DFT results

We ran DFT-PBE on zircon-type yttrium orthoarsenate [I4₁/amd] and found that its lowest optical-branch frequency at the BZ center (negative for an imaginary mode) is 91.65 cm-1.

We ran PBEsol on HSE06 bands + SOC on Zn₂SeTe [P4̄m2] (-2.4% biaxial strain parallel to (001)) and found that its directionally averaged electron mobility at 300 K is 875.4 cm2/V·s, its mean electron mobility in the plane of strain at 300 K is 854.8 cm2/V·s, its 300 K electron mobility, perpendicular to the plane of strain is 916.6 cm2/V·s, its orientation-averaged mobility of holes at 300 K is 239.4 cm2/V·s, its average hole mobility in the strained plane at 300 K is 283.4 cm2/V·s and its hole mobility μh normal to the plane of strain at 300 K is 151.6 cm2/V·s.

When TiSiC₂ [P4̄m2] (-1.6% biaxial strain parallel to (110)) is calculated with DFT-PBEsol, the bulk modulus is 197 GPa.

We ran DFT-r2SCAN on Ti₃NbN₄ [Pm3̄m] and found that its formation enthalpy is -1.74 eV atom⁻¹.

When magnesium germanium nitride [R3̄m] is calculated with DFT-PBEsol, the elastic stiffness coefficient c13 is 53.92 GPa, the elastic stiffness coefficient c33 is 432.3 GPa, the elastic stiffness coefficient c44 is 130.7 GPa, the ν (Hill average) is 0.193, the longitudinal wave velocity of the polycrystalline aggregate is 8.555 km/s and the aggregate shear-wave velocity VS is 5.275 km/s.

We ran DFT (LDA) on SrGaGeH [P3m1] (+1.5% biaxial strain parallel to (0001)) and found that its strain energy is 4.092 meV atom⁻¹ and its average in-plane normal stress (+ tensile, − compressive) is 2.285 GPa.

We ran PET-OMAD-S (machine-learned potential) on B1 lithium bromide and found that its VRH shear modulus G is 19.05 GPa, its E_Hill is 47.11 GPa, its elastic stiffness coefficient c11 is 53.88 GPa, its elastic stiffness coefficient c12 is 17.79 GPa, its elastic stiffness coefficient c44 is 19.74 GPa and its frequency of the highest optical mode at Γ in the computed cell is 211.0 cm-1. Experiment gives it a shear modulus of 15.02 GPa (NaCl structure, polycrystal, 298 K, Voigt-Reuss-Hill average of single-crystal constants, from single-crystal elastic constants), a Young's modulus of 37.67 GPa (NaCl structure, polycrystal, 298 K, Voigt-Reuss-Hill average of single-crystal constants, from single-crystal elastic constants), a C11 of 39.4 GPa (300 K), a C12 of 18.8 GPa (single crystal, 298 K) and a C44 of 19.3 GPa (NaCl structure, single crystal, 298 K, adiabatic, ultrasonic).

We ran DFT-PBEsol on rock-salt titanium(III) nitride (+3.6% strain applied along the [001] axis) and found that its electron-phonon resistivity at 300 K is 17.5 uOhm cm. Experiment gives unstrained TiN (Fm-3m) a resistivity of 21.7 μΩ cm (bulk).

We ran PBEsol on HSE06 bands + SOC on KYS₂ [R3̄m] and found that its directionally averaged electron mobility at 300 K is 35.20 cm2/V·s, its μn (⊥ c, T = 300 K) is 38.77 cm2/V·s and its electron mobility μe in the c direction at 300 K is 28.07 cm2/V·s.

We ran PBE+rVV10L on B2 TiRu (+0.5% biaxial strain parallel to (001)) and found that its mean atomic volume is 14.6 Å^3/atom. Measurements on unstrained TiRu (Pm-3m) find a volume of 14.42 Å³/atom (diffraction).

When rock-salt ZrB [Fm-3m] is calculated with DFT-PBE, the density of states within about 0.2 eV of the Fermi energy is 0.578 states/eV per atom, the ⟨vF⟩ is 6.466 10⁵ m/s, the Drude plasma energy ħω_p averaged over directions is 6.806 eV and the direction-averaged ρλ is 7.170 10⁻¹⁶ Ω m².

We ran DFT-PBEsol on HfNiGe [F4̄3m] and found that its mean atomic volume is 16.1 Å^3/atom.